Computed values

Within PET-OMat-S (machine-learned potential), Al$_{2}$InGa$_{3}$N$_{6}$ (space group C2/m, monoclinic) is found to have a Voigt–Reuss–Hill shear modulus of 107.8 GPa, a Hill-averaged Young's modulus of 274.4 GPa, a largest normal-mode wavenumber at the simulation cell's Brillouin-zone center of 652.9 cm-1, an energy of mixing ΔE$_{mix}$ (reference states: InGaN$_{2}$ and AlGaN$_{2}$, both in space group R$\bar{3}$m) of 52.34 meV/atom, a polycrystalline Poisson's ratio ν (Hill average) of 0.272 and a longitudinal acoustic velocity (polycrystalline average) of 7.312 km s⁻¹.
Within PBEsol, GeAs$_{3}$ (space group Im$\bar{3}$m, cubic) is found to have a Voigt–Reuss–Hill shear modulus of 55.10 GPa and a Hill-averaged Young's modulus of 136.4 GPa.
AlIn$_{2}$GaO$_{6}$ (space group R3, rhombohedral) was studied in PBEsol, where its Voigt–Reuss–Hill shear modulus equals 86.65 GPa, its Hill-averaged Young's modulus equals 223.8 GPa, its C11 equals 348.1 GPa, its C12 equals 157.2 GPa, its C13 equals 99.19 GPa and its C33 equals 243.9 GPa.
L12 LaPb$_{3}$ (space group Pm$\bar{3}$m, cubic) was studied in PET-OMat-S (machine-learned potential), where its Voigt–Reuss–Hill shear modulus equals 17.79 GPa, its Hill-averaged Young's modulus equals 47.06 GPa, its C11 equals 64.54 GPa, its C12 equals 34.15 GPa, its C44 equals 19.76 GPa and its polycrystalline Poisson's ratio ν (Hill average) equals 0.323.
L12 Pd$_{3}$Au was studied in PBE, where its Voigt–Reuss–Hill shear modulus equals 47.27 GPa, its Hill-averaged Young's modulus equals 129.3 GPa, its ΔH$_{mix}$ from the Fm$\bar{3}$m end members Pd and Au equals -56.75 meV/atom, its polycrystalline Poisson's ratio ν (Hill average) equals 0.368, its longitudinal acoustic velocity (polycrystalline average) equals 4.101 km s⁻¹ and its aggregate shear-wave velocity V$_{S}$ equals 1.877 km s⁻¹.
InAlO$_{3}$ (space group Imma, orthorhombic) was studied in SevenNet-l3i5+D3(BJ) (machine-learned potential), where its Voigt–Reuss–Hill shear modulus equals 101.9 GPa, its Hill-averaged Young's modulus equals 257.6 GPa, its largest normal-mode wavenumber at the simulation cell's Brillouin-zone center equals 732.3 cm-1, its polycrystalline Poisson's ratio ν (Hill average) equals 0.264, its longitudinal acoustic velocity (polycrystalline average) equals 7.126 km s⁻¹ and its aggregate shear-wave velocity V$_{S}$ equals 4.034 km s⁻¹.
Within PET-OMat-S (machine-learned potential), Pb$_{6}$S$_{3}$SeTe$_{2}$ (space group P2/m, monoclinic) is found to have a Voigt–Reuss–Hill shear modulus of 23.23 GPa, a Hill-averaged Young's modulus of 59.67 GPa, a polycrystalline Poisson's ratio ν (Hill average) of 0.284, a longitudinal acoustic velocity (polycrystalline average) of 3.178 km s⁻¹, an aggregate shear-wave velocity V$_{S}$ of 1.745 km s⁻¹ and a θ$_{D}$ from elastic constants of 185.7 K.
Within MACE-MPA-0 (machine-learned potential), SnSi$_{5}$Ge$_{6}$ (space group P$\bar{4}$m2, tetragonal) is found to have a Voigt–Reuss–Hill shear modulus of 34.14 GPa, a Hill-averaged Young's modulus of 87.93 GPa, a C11 of 122.1 GPa, a C12 of 34.20 GPa, a C13 of 52.45 GPa and a C33 of 99.09 GPa.
Yb$_{4}$S$_{3}$O (space group Pm$\bar{3}$m, cubic) was studied in PBE (remark: doubtful), where its Voigt–Reuss–Hill shear modulus equals 55.25 GPa, its Hill-averaged Young's modulus equals 130.6 GPa, its polycrystalline Poisson's ratio ν (Hill average) equals 0.181, its longitudinal acoustic velocity (polycrystalline average) equals 4.123 km s⁻¹, its aggregate shear-wave velocity V$_{S}$ equals 2.572 km s⁻¹ and its θ$_{D}$ from elastic constants equals 310.9 K.
Within PET-OMAD-S (machine-learned potential), α-GeTe (space group R3m, rhombohedral) is found to have a Voigt–Reuss–Hill shear modulus of 27.15 GPa, a Hill-averaged Young's modulus of 66.45 GPa, a C11 of 87.61 GPa, a C12 of 20.01 GPa, a C13 of 28.04 GPa and a C33 of 46.01 GPa. When it is measured, the shear modulus is 20 GPa (resonant ultrasound spectroscopy at room temperature) and the Young's modulus is 50.9 GPa (resonant ultrasound spectroscopy at room temperature).
Within PET-OMAD-S (machine-learned potential), Al$_{4}$PSbAs$_{2}$ (space group Pm, monoclinic) is found to have a Voigt–Reuss–Hill shear modulus of 34.54 GPa, a Hill-averaged Young's modulus of 88.13 GPa, a largest normal-mode wavenumber at the simulation cell's Brillouin-zone center of 396.1 cm-1, an energy of mixing ΔE$_{mix}$ (reference states: Al$_{4}$PAs$_{3}$ and Al$_{4}$PSb$_{3}$, both in space group Pmm2) of 13.17 meV/atom, a polycrystalline Poisson's ratio ν (Hill average) of 0.276 and an estimated Vickers hardness (empirical correlation) of 5.216 GPa.
Within MACE-MPA-0 (machine-learned potential), Sn$_{2}$HfGeN$_{4}$ (space group Cm, monoclinic) is found to have a Voigt–Reuss–Hill shear modulus of 31.44 GPa, a Hill-averaged Young's modulus of 81.59 GPa and a polycrystalline Poisson's ratio ν (Hill average) of 0.298.